1. Ni4Pt2In2N [#123], neutral vacancy on the nitrogen sublattice: r²SCAN change of the net moment by a vacancy 0.00 μB
2. Ac3N2 [R-3m]: r2SCAN+rVV10 energy of formation -1.06 eV/atom
3. SrRuO3 [P-6m2]: r²SCAN volume 13.2 Å³/atom; vs experiment: SrRuO3 (Pnma): volume 12.08 Å³/atom (diffraction)
4. Cr3B2 [#127]: r²SCAN bulk modulus 249 GPa
5. Bi2O3 [#227], without spin polarization: HSE volume 18.6 Å³/atom; vs experiment: Bi2O3 (P-421c): volume 16.88 Å³/atom (diffraction)
6. Ti3B16O6N16 [#147]: HSE calculated least direct gap 2.13 eV
7. CaSnTeO6 [#149]: r²SCAN volume 13.4 Å³/atom
8. GaAsO4 [#33]: r²SCAN energy of formation -1.62 eV/atom; vs experiment: GaAsO4 (P3121): formation enthalpy -240.6 kcal/mol (298 K)